DFT results

With HSE, we obtain for PtS3Se3Sn3Te2 (space group Pm, no. 6) a computed energy band gap of 0.00 eV.
Calculations on HfSiN2O (space group Cc) with LDA yield a conduction-band effective mass of 0.55 m_e.
With HSE06@PBE, we obtain for a tetragonal HfO2(100) slab (5.3 Å thick layer) a computed direct gap Eg,dir of 4.168 eV. When bulk HfO2 (monoclinic, P21/c) is measured, the smallest direct gap is 5.61 eV (powder, 300 K, diffuse reflectance).
Calculations on a neutral C vacancy in rock-salt TiC (space group Fm-3m) (32-atom cell, Ti-rich) with GGA-PBE (remark: doubtful: it includes the strain energy of another functional's geometry) yield a formation enthalpy of -0.99 eV.
Calculations on a Ge2Si3(001) slab (space group C2/m, no. 12) (H-capped slab of thickness 10.6 Å) with PBE0@PBE yield an ionization energy of 5.60 eV.
With GGA-PBEsol, we obtain for the (010) surface of MgCd2ZnS4 (space group Cm) (4.0 Å film) an EA of 3.56 eV.
Calculations on D023 ZrAl3 (space group I4/mmm) with EAM (force field) yield a volume per atom of 18.5 Å³/atom. Experimentally, ZrAl3 (I4/mmm) has a volume of 17.28 Å³/atom (diffraction).
With TPSS, we obtain for TiNbAl6 (space group C2/m) a D(E) averaged from about 0.4 eV below to about 0.4 eV above EF of 0.317 states/eV per atom.
Calculations on an AsGaSc2Ta2(110) slab (space group F222, no. 22) (9.1 Å thick layer) with r2SCAN+D3(BJ) (remark: doubtful: the average over energy may be far from the value at the Fermi level itself, and can even change the other way) yield a D(E) averaged from about 0.2 eV below to about 0.2 eV above EF of 0.542 states/eV per atom.
Calculations on a GaIn3Te4(100) slab (space group I-42m, no. 121) (8.3 Å thick layer) with GGA-PBE yield an EA of 4.54 eV.
With LAK, we obtain for a sheet of Bi4Te3S3 an ionization energy of 5.68 eV.
With PBE+D3(BJ), we obtain for the (110) surface of CsRbSnBr6 (space group F-43m) (7.9 Å film) an EA of 4.69 eV.
With optB86b-vdW, we obtain for a L12 AuCu3(111) slab (4.3 Å thick layer) (remark: doubtful: the k-mesh, or the interpolation on it, may be too coarse) a work function of 5.12 eV.
Calculations on the point defect La_Sr in cubic O3SrTi (La doping level: 14.3%) with GGA-PBE yield a cell parameter a of 3.941 Å, a ⟨dNN⟩ (dopant site, 12-fold coordination) of 2.741 Å and a relative variation of the volume per atom of 0.212 %.
With GGA-PBE, we obtain for the (100) surface of Co3Pd (space group Imm2) (7.7 Å film) a magnetic moment per atom of 1.46 μB/atom.
Calculations on an orthorhombic Ag3Sn(100) slab (7.2 Å thick layer) with PET-MAD-S 1.6 (machine-learned potential) yield a γ_surf of 0.72 J/m².
With r²SCAN, we obtain for P substituting for Se (next to 3 Cd and 1 Mn) in CdMnSe2 (space group Cm) (1 in 16) a cell parameter a of 7.329 Å, a lattice parameter b of 4.270 Å, a unit-cell edge length c of 7.225 Å, a ⟨dNN⟩ (dopant site, 4-fold coordination) of 2.470 Å and a relative variation of the volume per atom of -1.153 %.
Calculations on Ge2Si3Sn5 (space group R3m, no. 160) with GFN1-xTB (tight binding) yield a B0 of 46 GPa.
Calculations on Cd substituting for Al in delafossite CuAlO2 (space group R-3m) (1 in 7) with mBJ yield a net spin magnetization integrated over the cell of 1 μ_B and a maximum spin magnetic moment on a single atom of 0.182 μ_B.
Calculations on a (101) film of ZnGa2S4 (about 9 Å thick (on the ordered crystal's own axes), with O for the outermost S) with HSE06@PBE yield a computed energy band gap of 3.75 eV.
Calculations on a Ti(001) slab (space group Fm-3m, no. 225) (16.2 Å thick layer) with MEAM (force field) yield a γ_surf of 2.48 J/m². Experimentally, Ti (phase not stated) has a mean surface energy of 1.69 J/m² (at melting point).
Calculations on CsF4V (space group P-62m, no. 189) with HSE03 yield a maximum spin magnetic moment on a single atom of 1.500 μ_B.
With PW91, we obtain for an AuFeTe2(10-10) slab (space group P-3m1, no. 164) (7.2 Å thick layer) (remark: doubtful: it includes the strain energy of another functional's geometry) a γ_surf of 0.46 J/m².
With MACE-MPA-0 (machine-learned potential), we obtain for Hf3O8W (space group C222, no. 21) a B0 of 159 GPa.
With SCAN, we obtain for a sheet of CdCl2 (space group R-3m, no. 166) (1L) an ionization energy of 8.37 eV.
Calculations on AlBiLaO6Sc (space group R3, no. 146) with MACE-MPA-0+D3(BJ) (machine-learned potential) yield a polycrystalline shear modulus in the Voigt-Reuss-Hill approximation of 78.83 GPa, a modulus of elasticity (Hill average) of 200.2 GPa, a c11 of 283.2 GPa, a c12 of 132.5 GPa, a c13 of 74.99 GPa and a c33 of 206.6 GPa.
Calculations on a Co2Rh(11-20) slab (space group P-3m1, no. 164) (6.5 Å thick layer) with GGA-PBE yield a computed energy band gap of 0.00 eV.
With SevenNet-l3i5 (machine-learned potential), we obtain for Mg3SSe3Zn (space group P4/mmm, no. 123) (remark: doubtful: the cell and its end members may not have kept one structure) an excess enthalpy over a mechanical mixture of Pm-3m Mg3ZnS4 and Pm-3m Mg3ZnSe4 of 18.06 meV/atom.
With LDA, we obtain for a sheet of SnZrS2Se2 a computed energy band gap of 0.00 eV.
With GGA-PBEsol, we obtain for an AlAsGaN(11-20) slab (space group P3m1, no. 156) (3.6 Å thick layer) a mean distance to the closest neighbouring atom of 1.960 Å, a z_max − z_min of the slab's atomic positions of 2.912 Å and a minimum atomic pair distance r_min of 1.800 Å.
With GFN1-xTB (tight binding), we obtain for Ge2SiSn (space group P-4m2, no. 115) a polycrystalline shear modulus in the Voigt-Reuss-Hill approximation of 27.38 GPa, a modulus of elasticity (Hill average) of 72.95 GPa, an excess enthalpy over a mechanical mixture of F-43m SiGe and F-43m SnGe of -32.07 meV/atom, a νH of 0.332, a polycrystalline longitudinal elastic wave velocity vl of 4.764 km s⁻¹ and a polycrystalline transverse sound velocity of 2.387 km s⁻¹.
With WC, we obtain for CoMn2Ni (space group P4/mmm, no. 123) a D(E) averaged from about 0.2 eV below to about 0.2 eV above EF of 0.902 states/eV per atom, a Fermi velocity averaged over the Fermi surface of 2.461 10⁵ m/s, a spin polarisation near the Fermi level of 41.92 % and a maximum spin magnetic moment on a single atom of 3.065 μ_B.